DFT results

1. λ-lanthanum orthoborate(010) slab, 7.6 Å slab: PBE+D3 calculated minimum direct energy gap 3.671 eV
2. GaAs (gallium monoarsenide), (110) surface plane, 16.3 Å slab: HSE06@PBE calculated minimum direct energy gap 1.253 eV [measured: bulk GaAs (sphalerite, F-43m): band gap 1.42 eV (298 K)]
3. Sn2SeS3 (P-3m1, no. 164), nanosheet, thickness of 2 layers: vdW-DF-cx calculated minimum direct energy gap 1.230 eV
4. orthorhombic calcium dichloride(010) slab (Pnnm, no. 58), 6.5 Å slab: DFT (PBE) calculated minimum direct energy gap 5.379 eV [measured: bulk CaCl2 (Pnnm): band gap 10.5 eV (single crystal, XPS and quantum yield)]
5. Sn3S2Se4 (R3), sheet, 2 layers: HSE06@PBE calculated minimum direct energy gap 1.651 eV
6. Mg5S3Se2(010) slab (Cm, no. 8), 6.1 Å slab: HSE06 hybrid DFT calculated minimum direct energy gap 3.790 eV
7. Mo2Se3Te (Cm, no. 8), nanosheet, thickness of 2 layers: HSE06@PBE calculated minimum direct energy gap 1.540 eV [measured: Mo2Se3Te (alloy, P63/mmc): optical gap 1.42 eV (1 layer, photoluminescence peak)]
8. CdSbS2Br (C2/m), (010) surface, 7.8 Å film: HSE06@PBE calculated minimum direct energy gap 2.665 eV
9. BiCuSeO (P4/nmm), (100) surface, 7.8 Å film: HSE06 hybrid DFT calculated minimum direct energy gap 1.284 eV
10. zinc-blende ZnSe (F-43m), (110) surface, 10.0 Å film: GLLB-SC calculated minimum direct energy gap 3.166 eV [measured: bulk ZnSe (F-43m): band gap 2.8 eV (bulk)]
11. CdZnTe2(110) slab (I-42d, no. 122), 4.5 Å slab: HSE06@PBE calculated minimum direct energy gap 2.900 eV
12. Mg4TeSe3 (R3m, no. 160): DFT (PBEsol) calculated minimum direct energy gap 1.479 eV
13. YScAlN3 (P3m1), (11-20) surface, 6.4 Å film: HSE06 hybrid DFT calculated minimum direct energy gap 2.235 eV
14. Sn3SSe5 (P31m, no. 157): PBE0@PBE calculated minimum direct energy gap 2.422 eV [measured: Sn3SSe5 (alloy, P-3m1): optical gap 1.41 eV (300 K, piezoreflectance)]
15. Ga2Al3Sb5 (Cm), (11-20) surface, 8.7 Å film: vdW-DF-cx calculated minimum direct energy gap 1.137 eV
16. Na3AsS4 (sodium tetrathioarsenate) (P-421c, no. 114), (001) surface plane, 10.8 Å slab: HSE06@PBE calculated minimum direct energy gap 2.918 eV